{"formula": "tetragonal Cu32Hg15CrO64 (copper mercury chromium oxide)", "sg": "I-4, No. 82", "xc": "r2SCAN+U", "formation enthalpy [eV per atom]": -0.57}
{"formula": "rhombohedral Bi2CdTe4 (bismuth cadmium telluride)", "sg": "R-3m, No. 166", "case": "nonmagnetic calculation", "xc": "r2SCAN+rVV10", "formation enthalpy [eV per atom]": -0.32}
{"formula": "orthorhombic Ba8Sr23MnO32 (barium strontium manganese oxide)", "sg": "Pmmm, No. 47", "xc": "PBE0", "formation enthalpy [eV per atom]": -2.66}
{"formula": "tetragonal Ir3Si (iridium silicide)", "sg": "I4/mcm, No. 140", "xc": "DFT (PBEsol)", "formation enthalpy [eV per atom]": -0.41, "lab value": "formation enthalpy = -36.7 kcal/mol, or -0.398 eV/atom (298 K)"}
{"formula": "CdNi2O4", "sg": "I41/amd", "xc": "r2SCAN+U+rVV10", "formation enthalpy [eV per atom]": -1.05}
{"formula": "monoclinic intermetallic La6Ir3Pd", "sg": "P21/m, No. 11", "xc": "r2SCAN meta-GGA", "formation enthalpy [eV per atom]": -0.75}
{"formula": "Na3Co2SbO6", "sg": "C2/m", "xc": "r2SCAN+U", "formation enthalpy [eV per atom]": -1.73}
{"formula": "anti-CdI2-type Ti2O", "xc": "r2SCAN+rVV10", "formation enthalpy [eV per atom]": -2.03}
{"formula": "orthorhombic intermetallic Y2Ru", "sg": "Pnma, No. 62", "xc": "r2SCAN meta-GGA", "formation enthalpy [eV per atom]": -0.28}
{"formula": "MgAs2O6", "sg": "P-31m", "xc": "r2SCAN+U", "formation enthalpy [eV per atom]": -1.87}
{"formula": "tetragonal Pb3Ge (lead germanide)", "sg": "P-4m2, No. 115", "xc": "r2SCAN+rVV10", "formation enthalpy [eV per atom]": 0.28}
{"formula": "tetragonal Nb2S (niobium sulfide)", "sg": "P4/nmm, No. 129", "xc": "r2SCAN meta-GGA", "formation enthalpy [eV per atom]": -0.77}
{"formula": "SrZr5O11", "sg": "P21/c", "xc": "r2SCAN meta-GGA", "formation enthalpy [eV per atom]": -3.60}
{"formula": "orthorhombic Li2CuO2 (lithium copper oxide)", "sg": "Immm, No. 71", "xc": "r2SCAN meta-GGA", "formation enthalpy [eV per atom]": -1.55, "lab value": "formation enthalpy = -780.6 kJ/mol (powder, 298 K, HCl solution calorimetry at room temperature)"}
{"formula": "orthorhombic Pt2MnSi (platinum manganese silicide)", "sg": "Pnma, No. 62", "xc": "r2SCAN meta-GGA", "formation enthalpy [eV per atom]": -0.67}
{"formula": "monoclinic intermetallic Li9CaMg3", "sg": "C2/m, No. 12", "xc": "r2SCAN meta-GGA", "formation enthalpy [eV per atom]": 0.00}
{"formula": "monoclinic AgHgSe (silver mercury selenide)", "sg": "C2/m, No. 12", "xc": "r2SCAN meta-GGA", "formation enthalpy [eV per atom]": -0.16}
{"formula": "monoclinic Ag2SnSe3 (silver tin selenide)", "sg": "Cc, No. 9", "xc": "r2SCAN+rVV10", "formation enthalpy [eV per atom]": -0.27}
{"formula": "monoclinic GaAlSe3 (gallium aluminum selenide)", "sg": "Cc, No. 9", "xc": "r2SCAN meta-GGA", "formation enthalpy [eV per atom]": -0.85}
{"formula": "orthorhombic Y4CuTe3 (yttrium copper telluride)", "sg": "Cmmm, No. 65", "xc": "r2SCAN+rVV10", "formation enthalpy [eV per atom]": -1.21}
{"formula": "Sc4Ge2C", "sg": "I4/mmm", "xc": "DFT (PBEsol)", "formation enthalpy [eV per atom]": -0.82}
{"formula": "monoclinic GaInAg2Te2Se2", "sg": "C2, No. 5", "xc": "r2SCAN+rVV10", "formation enthalpy [eV per atom]": -0.40}
{"formula": "Si3As4", "sg": "P-43m", "xc": "r2SCAN meta-GGA", "formation enthalpy [eV per atom]": -0.05}
{"formula": "BaBiO2Cl", "sg": "Cmcm", "xc": "r2SCAN+rVV10", "formation enthalpy [eV per atom]": -2.31}